{"formula": "CaAu2ZrSn2", "sg": "R3m", "xc": "SevenNet-l3i5 (machine-learned potential)", "remark": "without LO-TO splitting", "top zone-centre optical mode [cm^-1]": 175}
{"formula": "Sn2ScKO6", "sg": "P4/mmm, tetragonal", "xc": "CHGNet 0.3.0 (machine-learned potential)", "remark": "without LO-TO splitting", "top zone-centre optical mode [cm^-1]": 817}
{"formula": "2H-InAs", "case": "-1.2% (11-20) biaxial strain", "xc": "GFN1-xTB (tight binding)", "remark": "without LO-TO splitting", "top zone-centre optical mode [cm^-1]": 238, "experiment": "InAs (P63mc): highest zone-centre phonon = 217.2 cm⁻¹ (nanostructure, 78 K, Raman scattering)"}
{"formula": "Sb2STe2", "case": "two-dimensional (2D) nanosheet, in-plane strain: +0.75%, biaxial", "xc": "DFT (PBEsol)", "remark": "without LO-TO splitting", "top zone-centre optical mode [cm^-1]": 224}